formula; space group; system; lab value; theory; remark; result
Cd3MgZn2O6 (cadmium magnesium zinc oxide); P31m; -; -; DFT-r2SCAN; -; "a 5.859 Å; cell length c 5.626 Å; density 5.841 g/cm^3; mean nearest-neighbour (NN) spacing 2.018 Å"
GeS2; Ibam; -; GeS2 (orthorhombic, Fdd2): density = 2.94 g/cm³ (single crystal); r2SCAN+D3(BJ); -; "a 5.938 Å; length of lattice vector b 8.916 Å; cell length c 5.855 Å; density 2.930 g/cm^3; mean nearest-neighbour (NN) spacing 2.227 Å; shortest Ge–neighbor distance in the first coordination shell 2.227 Å"
PtSSe; C2/m; uniaxial [001] strain of -1%; -; PBE+D3(BJ); -; "a 11.59 Å; length of lattice vector b 3.678 Å; cell length c 6.281 Å; density 9.021 g/cm^3; mean nearest-neighbour (NN) spacing 2.429 Å; shortest S–neighbor distance in the first coordination shell 2.381 Å"
Sc2InAlN4 (scandium indium aluminum nitride); Cmmm; uniaxial [100] strain of +2%; -; DFT-PBE; -; "a 6.455 Å; length of lattice vector b 8.928 Å; cell length c 3.141 Å; density 5.280 g/cm^3; mean nearest-neighbour (NN) spacing 2.185 Å; shortest In–neighbor distance in the first coordination shell 2.299 Å"
Ta2NbC3; P-3m1; -; -; DFT-PBE; -; "a 3.166 Å; cell length c 7.763 Å; density 12.09 g/cm^3; mean nearest-neighbour (NN) spacing 2.232 Å"
Zr3Mo3Bi2 intermetallic; R32; -; -; DFT-PBE; -; "a 7.659 Å; cell length c 9.405 Å; density 10.21 g/cm^3; mean nearest-neighbour (NN) spacing 2.785 Å"
BAlNSb; R3m; at 4 GPa; -; DFT-PBEsol; -; "a 2.785 Å; cell length c 23.36 Å; density 5.510 g/cm^3; mean nearest-neighbour (NN) spacing 1.955 Å; mean distance between the boron site and the 3 closest atoms 1.641 Å"
KAlTe2 (potassium aluminum telluride); I4/mcm; +2% (001) biaxial strain; -; DFT-PBEsol; -; "a 8.675 Å; cell length c 6.864 Å; density 4.131 g/cm^3; mean nearest-neighbour (NN) spacing 2.849 Å; shortest Al–neighbor distance in the first coordination shell 2.655 Å; distance from Al to its farthest first-shell neighbor 2.655 Å"
ordered Ga0.25Al0.75S; I-42m; under 5 GPa pressure; -; DFT-PBEsol; -; "a 7.002 Å; cell length c 5.710 Å; density 3.309 g/cm^3; mean nearest-neighbour (NN) spacing 2.406 Å; shortest S–neighbor distance in the first coordination shell 2.252 Å; distance from S to its farthest first-shell neighbor 2.275 Å"
SnSi2Ge3; C222; -2% biaxial strain in the (001) plane; -; DFT-PBEsol; -; "a 5.614 Å; length of lattice vector b 16.83 Å; cell length c 5.836 Å; density 4.731 g/cm^3; mean nearest-neighbour (NN) spacing 2.432 Å; shortest Ge–neighbor distance in the first coordination shell 2.397 Å"
Pb2ScSbO6; Fm-3m; -0.5% (111) biaxial strain; unstrained Pb2ScSbO6 (double perovskite, Fm-3m): a = 8.105 Å; DFT-PBE; doubtful: the cells may differ in a second way, such as a distortion that only some of them made, so their differences needn't come from the stated change; "a 8.198 Å; density 8.165 g/cm^3; mean nearest-neighbour (NN) spacing 2.152 Å; shortest Sb–neighbor distance in the first coordination shell 2.004 Å; distance from Sb to its farthest first-shell neighbor 2.004 Å; out-of-plane strain ε⊥ for the (111) orientation 1.232 %"
A15 V3Ge; Pm-3n; -; a = 4.785 Å (polycrystal, X-ray powder diffraction); DFT-r2SCAN; -; "a 4.736 Å; density 7.051 g/cm^3; mean nearest-neighbour (NN) spacing 2.438 Å"
PtFeCo3Ni3 intermetallic; P4mm; -1% (001) biaxial strain; -; DFT-PBE; -; "a 3.558 Å; cell length c 7.309 Å; density 10.83 g/cm^3; mean nearest-neighbour (NN) spacing 2.507 Å; shortest Ni–neighbor distance in the first coordination shell 2.498 Å; distance from Ni to its farthest first-shell neighbor 2.618 Å"
C2GeSi; C2/m; at 1.5 GPa; -; DFT-PBE; -; "a 9.338 Å; length of lattice vector b 2.766 Å; cell length c 6.980 Å; density 4.610 g/cm^3; mean nearest-neighbour (NN) spacing 1.782 Å; shortest Ge–neighbor distance in the first coordination shell 2.081 Å"
CuAlCr4S8; F-43m; at 6 GPa; CuAlCr4S8 (cubic breathing pyrochlore (A-site ordered spinel), F-43m) at ambient pressure: a = 9.903 Å (25 K, powder XRD); DFT-PBE; -; "a 9.773 Å; density 3.949 g/cm^3; mean nearest-neighbour (NN) spacing 2.273 Å; shortest S–neighbor distance in the first coordination shell 2.248 Å; distance from S to its farthest first-shell neighbor 2.404 Å; ΔV/V -5.581 %"
ZrNbRu2Si2 (zirconium niobium ruthenium silicide); Pm; +1% (010) biaxial strain; -; DFT-r2SCAN; -; "a 6.614 Å; length of lattice vector b 3.708 Å; cell length c 11.29 Å; density 7.958 g/cm^3; mean nearest-neighbour (NN) spacing 2.544 Å; shortest Si–neighbor distance in the first coordination shell 2.404 Å"
NbPBr; P3m1; -; -; PBE+D3(BJ); -; "a 3.394 Å; cell length c 6.023 Å; density 5.631 g/cm^3; mean nearest-neighbour (NN) spacing 2.543 Å"
TiNbAlC (titanium niobium aluminum carbide); P-3m1; uniaxial [0001] strain of +2.4%; -; DFT-r2SCAN; -; "a 3.064 Å; cell length c 14.20 Å; density 5.173 g/cm^3; mean nearest-neighbour (NN) spacing 2.340 Å; shortest Ti–neighbor distance in the first coordination shell 2.115 Å; distance from Ti to its farthest first-shell neighbor 2.115 Å"
Ca2VN3 (calcium vanadium nitride); C2/c; under 4 GPa pressure; Ca2VN3 (C2/c): a = 5.595, b = 10.41, c = 11.622 Å (powder, 293 K, diffraction, on the paper's own axes); DFT-PBEsol; -; "a 5.450 Å; length of lattice vector b 10.21 Å; cell length c 11.40 Å; density 3.628 g/cm^3; mean nearest-neighbour (NN) spacing 1.970 Å; shortest N–neighbor distance in the first coordination shell 1.733 Å"
Ru2Co2Cu3Al7 intermetallic; P4mm; +2.4% (001) biaxial strain; -; DFT-PBE; -; "a 3.039 Å; cell length c 19.98 Å; density 6.296 g/cm^3; mean nearest-neighbour (NN) spacing 2.551 Å; shortest Ru–neighbor distance in the first coordination shell 2.526 Å; distance from Ru to its farthest first-shell neighbor 3.039 Å"
KMgSb (potassium magnesium antimonide); P4/nmm; -; a = 4.812, c = 8.202 Å (diffraction); DFT (LDA); -; "a 4.720 Å; cell length c 8.055 Å; density 3.426 g/cm^3; mean nearest-neighbour (NN) spacing 3.102 Å; shortest Mg–neighbor distance in the first coordination shell 2.884 Å; distance from Mg to its farthest first-shell neighbor 2.884 Å"
TaTiO4 (tantalum titanium oxide); Cmmm; -0.75% (100) biaxial strain; -; DFT-PBE; -; "a 6.696 Å; length of lattice vector b 6.763 Å; cell length c 3.000 Å; density 7.158 g/cm^3; mean nearest-neighbour (NN) spacing 2.014 Å; shortest Ta–neighbor distance in the first coordination shell 2.010 Å"
SnSSe; -; 2D slab; -; DFT-PBE; -; "a 3.782 Å; length of lattice vector b 6.534 Å; mean nearest-neighbour (NN) spacing 2.647 Å; geometric thickness (center to center of the outermost atoms) 3.252 Å"
titanium(IV) oxide; P42/nmc; under 8 GPa pressure; TiO2 (rutile, P42/mnm) at ambient pressure: density = 4.2 g/cm³ (specific gravity); DFT-PBEsol; -; "a 3.337 Å; cell length c 4.980 Å; density 4.782 g/cm^3; mean nearest-neighbour (NN) spacing 1.887 Å"
SrBaNBr; R3m; -; -; DFT-PBEsol; -; "a 3.988 Å; cell length c 22.81 Å; density 5.055 g/cm^3; mean nearest-neighbour (NN) spacing 2.813 Å"
CdPbSSe; R3m; uniaxial [0001] strain of -2%; -; DFT-PBEsol; -; "a 4.101 Å; cell length c 19.53 Å; density 7.540 g/cm^3; mean nearest-neighbour (NN) spacing 2.810 Å; shortest Se–neighbor distance in the first coordination shell 2.827 Å; distance from Se to its farthest first-shell neighbor 3.003 Å"
ZrVW; Imma; -1.2% biaxial strain in the (010) plane; -; DFT-PBE; -; "a 5.246 Å; length of lattice vector b 5.400 Å; cell length c 7.390 Å; density 10.34 g/cm^3; mean nearest-neighbour (NN) spacing 2.776 Å; shortest Zr–neighbor distance in the first coordination shell 3.067 Å"
GaInPAs; R3m; -; -; DFT-PBE; -; "a 4.141 Å; cell length c 20.28 Å; density 4.805 g/cm^3; mean nearest-neighbour (NN) spacing 2.460 Å; shortest In–neighbor distance in the first coordination shell 2.555 Å; distance from In to its farthest first-shell neighbor 2.672 Å"
Co2NiIn intermetallic; I4/mmm; -; -; DFT-PBE; -; "a 3.703 Å; cell length c 7.693 Å; density 9.175 g/cm^3; mean nearest-neighbour (NN) spacing 2.618 Å; shortest Ni–neighbor distance in the first coordination shell 2.618 Å; distance from Ni to its farthest first-shell neighbor 2.670 Å"
magnesium germanium nitride; P3m1; -; MgGeN2 (Pna21): density = 4.41 g/cm³ (X-ray density, X-ray powder diffraction); DFT-PBE; -; "a 3.243 Å; cell length c 5.405 Å; density 4.213 g/cm^3; mean nearest-neighbour (NN) spacing 1.892 Å"
TaPt2Te6; C2/m; at 4.5 GPa; -; r2SCAN+D3(BJ); -; "a 20.30 Å; length of lattice vector b 3.894 Å; cell length c 5.579 Å; density 10.06 g/cm^3; mean nearest-neighbour (NN) spacing 2.692 Å; shortest Ta–neighbor distance in the first coordination shell 2.740 Å"
SbTaCl8; P2; -; -; PBE+D3(BJ); -; "a 6.250 Å; length of lattice vector b 7.450 Å; cell length c 6.582 Å; density 3.372 g/cm^3; mean nearest-neighbour (NN) spacing 2.368 Å; cell angle beta (conventional cell) 109.6 degrees"